Computed values

At the G0W0 from r2SCAN level, BaHgSe2 [Pmc2_1] (at the r2SCAN+rVV10 geometry) shows a calculated minimum direct band gap of 1.98 eV. When it is measured, the band gap is 1.56 eV (optical diffuse reflectance spectroscopy).
According to HSE, Nb2O6Sn [C2/c] (r2SCAN-optimized structure) has a calculated minimum direct band gap of 2.64 eV.
At the mBJ level, I6TeTl2 [P2_1/c] (at the r2SCAN+rVV10 geometry) shows a calculated minimum direct band gap of 1.82 eV. In the lab, I6TeTl2 (P21/c) shows an optical gap of 1.47 eV (optical).
At the B3LYP level, CsCl-type BrTl shows a calculated minimum direct band gap of 3.34 eV. Measurements on BrTl (Pm-3m) find a smallest direct gap of 3.02 eV.
At the r2SCANh level, CsLu7Se11 [Cmce] shows a calculated minimum direct band gap of 2.55 eV.
At the LAK level, demicheleite-(Cl) (BiClS) shows a calculated minimum direct band gap of 2.52 eV. Measurements on it find a band gap of 1.89 eV (SbSI type).
At the HSE level, cotunnite-type CaH2 [Pnma] shows a calculated minimum direct band gap of 4.87 eV.
At the PBE0 level, orthorhombic N5Ta3 (r2SCAN-optimized structure) shows a calculated minimum direct band gap of 3.16 eV.
According to vdW-DF-cx, CaP2Zn2 [P-3m1] has a calculated minimum direct band gap of 1.02 eV.
According to HSE06, corrected for spin-orbit coupling, KY(TeO3)2 [Pnma] has a calculated minimum direct band gap of 4.42 eV.
At the r2SCAN+D3 level, hexagonal La2O2S shows a calculated minimum direct band gap of 3.60 eV.
According to G0W0 from r2SCAN, anti-La2O3-type Mg3Sb2 (at the r2SCAN+rVV10 geometry) has a calculated minimum direct band gap of 2.14 eV.